{"formula": "TiS3", "sg": "Cmcm", "case": "+1.5% biaxial strain in the (010) plane", "xc": "rVV10", "V/N [Å3/atom]": 19.8, "measured": "unstrained TiS3 (P21/m): volume 18.12 Å³/atom (293 K, diffraction)"}
{"formula": "La2SSe2", "sg": "Immm", "xc": "DFT-r2SCAN", "effective mass of electrons [m₀]": 0.70}
{"formula": "Nb7W", "sg": "I4/mmm", "xc": "DFT (LDA)", "DOS within ~0.2 eV of EF [states/eV per atom]": 1.259}
{"formula": "magnesium azide (MgN6)", "sg": "Fddd", "xc": "DFT-r2SCAN", "remark": "doubtful: two programs disagree under PBEsol", "V/N [Å3/atom]": 17.2}
{"formula": "B6Mo2Ta3W", "sg": "C2", "xc": "HISS", "calculated band gap [eV]": 0.00}
{"formula": "AsIr2SbSe2", "sg": "P21", "case": "-2.25% [001] uniaxial strain, lateral dimensions fixed", "xc": "DFT-r2SCAN", "lowest q = 0 optical phonon frequency ν_opt (minus sign if imaginary) [cm-1]": 110.5, "mean electronic dielectric constant ε∞": 15.52, "long-wavelength refractive index n∞ averaged over polarisation directions": 3.939}
{"formula": "oxalic acid (C2H2O4)", "sg": "P21/c", "xc": "r2SCAN+rVV10", "calculated band gap [eV]": 3.67}
{"formula": "ScAlN2", "sg": "P-4m2", "case": "+2% biaxial strain in the (110) plane, other dimensions held", "xc": "DFT-r2SCAN", "calculated band gap [eV]": 2.57}
{"formula": "Ca2IN", "sg": "P63/mmc", "xc": "r2SCAN+D3(BJ)-ATM", "remark": "without LO-TO splitting", "highest Γ-point phonon frequency [cm-1]": 476}
{"formula": "Cd2Mg2SSe3", "sg": "Amm2", "xc": "CAM-B3LYP", "remark": "without LO-TO splitting", "highest Γ-point phonon frequency [cm-1]": 305}
{"formula": "InGa3TlSb5", "sg": "R3m", "xc": "DFT-PBEsol", "V/N [Å3/atom]": 31.3}
{"formula": "HfAuLi2", "sg": "F-43m", "xc": "DFT-HSE06", "lowest q = 0 optical phonon frequency ν_opt (minus sign if imaginary) [cm-1]": 115.5}